Computed values

formula; space group; system; functional; remark; result; measured
Cs2NaMn3Sn3; P6/mmm; -; r²SCAN; -; formation enthalpy 0.4 eV per atom; -
Na₂CaPbO₄; C2/m; -; r²SCAN; the crystal is unstable; O₂ release energy 3.14 eV per molecule; -
NbNiB₂; Pnma; -; a learned potential, on a structure that the potential relaxed and DFT didn't; -; "volume of the MLFF-optimized structure without DFT optimization 9.93 Å³/atom; energy of formation ΔEf from a machine-learned interatomic potential at the geometry optimized with that potential rather than DFT -0.398 eV per atom; energy relative to competing phases from a machine-learning potential, on a geometry optimized with the potential but not with DFT 246 meV per atom"; -
rock-salt YS; Fm-3m; -; GGA-PBE; -; total magnetic moment per atom 0.0 μ_B/atom; -
ThCo₃B₂; P6/mmm; -; r²SCAN; -; total magnetic moment per atom 0.0 μ_B/atom; -
CaMg₂Bi₂; P3̄m1; -; r²SCAN+rVV10; -; formation enthalpy -0.7 eV per atom; -
LaPTe; P21/m; -; r²SCAN; -; total magnetic moment per atom 0.0 μ_B/atom; -
yttrium dihydride; Cmce; -; GGA-PBE; -; total magnetic moment per atom 0.0 μ_B/atom; -
lithium magnesium germanate; P2/c; -; r²SCAN; -; bulk modulus K 129 GPa; -
ZrVN; P4/nmm; -; GGA-PBE; -; "modulus of rigidity 132 GPa; E 329 GPa"; -
MgVF₄; I4₁md; -; r²SCAN+U; -; "ρ 3.58 g/cm^3; energy relative to the most stable decomposition products 5 meV per atom"; -
germanium; I4/mmm; -; r²SCAN; -; atomic volume 24 Å³/atom; Ge (Fd-3m): volume = 22.63 Å³/atom (298 K, diffraction)
potassium tetraiodopalladate; P4/mmm; -; r²SCAN+rVV10; -; formation enthalpy -1.1 eV per atom; -
LaSn3; P63/mmc; -; GGA-PBE; -; "ρ 7.26 g/cm^3; energy relative to the most stable decomposition products 54 meV per atom; cohesive energy 3.95 eV per atom; electronic density of states at the Fermi level N(EF) 0.74 per eV per atom"; -
SrBeSiO₄; P6₃; -; r²SCAN; -; formation enthalpy -3.2 eV per atom; -
NaAg₃S₂; Fd3̄m; start: r²SCAN; G0W0 from r²SCAN; -; "minimum direct gap from r²SCAN-based G₀W₀ 2.11 eV; minimum direct gap minus fundamental gap from G0W0 on top of r2SCAN 0.00 eV"; -
Se4IBr; P1; -; rev-vdW-DF2; -; total magnetic moment per atom 0.0 μ_B/atom; -
ScMgMn₂Ni₈; P4̄m2; -; r²SCAN; -; atomic volume 13 Å³/atom; -
IBrCl₂; P1̄; -; r²SCAN+D4; -; atomic volume 33 Å³/atom; -
Sc₂FeGa; Fm3̄m; -; r²SCAN; -; "ρ 4.96 g/cm^3; energy relative to the most stable decomposition products 145 meV per atom; cohesive energy 4.21 eV per atom; electronic density of states at the Fermi level N(EF) 0.61 per eV per atom"; -
Sr2Ni3CuP4; P-4m2; no spin; r²SCAN; -; calculated band gap 0.0 eV; -
EuMgF₄; Cmc2₁; -; r²SCAN+U, with Eu²⁺ and U = 5 eV; -; "lowest-lying empty 4f level position calculated with r2SCAN + Hubbard U 15.3 eV; position of the highest occupied 4f level (r2SCAN+U) 4.4 eV"; -
MoO3·H2O; Cm; -; r²SCAN+U+rVV10; -; formation enthalpy -1.5 eV per atom; H2MoO4 (phase not stated): formation enthalpy = -250 kcal/mol, or -1.549 eV/atom (298 K)
tetragonal magnesium cobalt hydride; -; -; GGA-PBE; -; "modulus of rigidity 54 GPa; E 130 GPa"; -
MnCo₄P; Cmcm; -; r²SCAN; -; "maximum local magnetic moment 3.26 Bohr magnetons; saturation magnetisation μ_0M_s 1.65 T; abs(P(EF)) 54 %; FM stabilisation energy against the most favourable competing order 56.9 meV per magnetic atom"; -
Cs₂LiRhCl₆; P3̄m1; -; r²SCAN+rVV10; -; "ρ 3.75 g/cm^3; energy relative to the most stable decomposition products -32 meV per atom; cohesive energy 3.51 eV per atom"; -
BaPtCd; Pnma; -; r²SCAN; -; "ρ 9.28 g/cm^3; energy relative to the most stable decomposition products -11 meV per atom; cohesive energy 3.64 eV per atom; electronic density of states at the Fermi level N(EF) 0.32 per eV per atom"; -
orthorhombic La₂CoO₄; Cmce; -; a test of r²SCAN+U's magnetic order (no splitting calculated); -; average altermagnetic splitting ⟨ΔE⟩ from HSE06 0.000 eV; -
cesium lithium sulfate; F4̄3m; -; r²SCAN; -; "ρ 3.29 g/cm^3; energy relative to the most stable decomposition products 11 meV per atom; cohesive energy 4.42 eV per atom"; -
iron oxyhydroxide; Cm; -; r²SCAN+U; -; total magnetic moment per atom 0.2 μ_B/atom; -
osmium dioxide; P2₁/c; -; GGA-PBEsol; -; total magnetic moment per atom 0.0 μ_B/atom; -
copper manganite; Imma; -; r²SCAN; -; "ρ 5.49 g/cm^3; energy relative to the most stable decomposition products 8 meV per atom"; CuMn2O4 (Fd-3m): density = 5.01 g/cm³